Calculated properties

trigonal CdZn3S4 (P3m1), +1.5% isotropic strain within the (10-10) plane by HSE06@PBE => theoretical energy gap 2.35 eV [measured: Cd0.25Zn0.75S (alloy, P63mc): band gap 3.2 eV (film, optical absorption)]
hexagonal WMoSe2Te2 (P-6m2), -2.25% isotropic strain within the (0001) plane by HSE06 => theoretical energy gap 0.80 eV
Al2CS (R3m) by GW (G0W0@PBEsol) => theoretical energy gap 1.72 eV
cubic Mg3ZnO4 (Pm-3m), pressure: 5 GPa by LDA => theoretical energy gap 2.62 eV